Calculated properties

According to PBEsol, Ca₂BiTaO₆ in P4/mmm (at 12 GPa) has a volume of 13.6 Å^3/atom. At the PBEsol level, Ru2IrNi in P2/m (at 5 GPa) shows a volume of 12.7 Å^3/atom. At the PET-MAD-S 1.6 (machine-learned potential) level, SrCuSb in P6₃/mmc (+3% biaxial strain in the (0001) plane) shows a volume of 27.1 Å^3/atom. At the PET-MAD-S 1.6+D3(BJ) (machine-learned potential) level, Li2CuSb in F-43m (+1% biaxial strain in the (001) plane) shows a volume of 15.1 Å^3/atom. At the PET-OMat-S+D3(BJ) (machine-learned potential) level, Ga₃Al₃As₂PSb₃ in P31c shows a volume of 25.2 Å^3/atom. At the PBEsol level, Al3GaO6 in Cm (-3% biaxial strain in the (010) plane) shows a volume of 9.3 Å^3/atom. According to MACE-MPA-0 (machine-learned potential), rock-salt hafnium monoboride has a volume of 14.3 Å^3/atom. According to PBEsol, LiFeS₂O₈ in C2/m has a volume of 11.5 Å^3/atom. According to PBE, Li₂TaSbO₆ in P4/m (at 6 GPa) has a volume of 11.1 Å^3/atom. According to PET-MAD-S 1.6 (machine-learned potential), V₂Se₈I in I422 has a volume of 26.9 Å^3/atom. According to PBE, ZnAl₄ in R3̄m has a volume of 16.3 Å^3/atom. According to PBE, Al₂NP in R3m (+1.5% biaxial strain in the (0001) plane) has a volume of 15.7 Å^3/atom. At the LDA level, elemental sulfur in P3₂21 (at 1.5 GPa) shows a volume of 19.3 Å^3/atom. Measurements on S (Fddd) at ambient pressure find a volume of 26.15 Å³/atom (293 K, diffraction). At the PET-MAD-S 1.6 (machine-learned potential) level, ZrSi3 in I4/mmm shows a volume of 15.4 Å^3/atom. According to PBEsol+D3, Ga₂AlAs₃ in I4̄m2 has a volume of 22.6 Å^3/atom. According to PET-MAD-S 1.6 (machine-learned potential), rubidium graphite in P6/mmm (+2% biaxial strain in the (0001) plane) has a volume of 14.0 Å^3/atom. At the PBE level, PtCoSi₂ in Pmc2₁ (+2.4% uniaxial strain along [100]) shows a volume of 13.6 Å^3/atom. At the PBEsol level, Nb₂AsP in Imm2 (+2% biaxial strain in the (100) plane) shows a volume of 16.7 Å^3/atom. At the optB88-vdW level, metallic silver in R3̄m (at 4 GPa) shows a volume of 17.3 Å^3/atom. In experiments on Ag (Fm-3m) at ambient pressure, the volume is 16.87 Å³/atom (diffraction). At the PBE level, NaLaSn₂O₆ in Fm3̄m (at 12 GPa) shows a volume of 12.6 Å^3/atom. According to PBE, In₄BP₄As in Imm2 has a volume of 23.6 Å^3/atom. According to r2SCAN, TaSi in Fm3̄m has a volume of 16.9 Å^3/atom. According to PET-OMat-S (machine-learned potential), PdNi₃GeSi₃ in Pm (-1.5% biaxial strain in the (100) plane) has a volume of 13.1 Å^3/atom. According to PBEsol, TiSn₃O₈ in Pmmm has a volume of 10.5 Å^3/atom.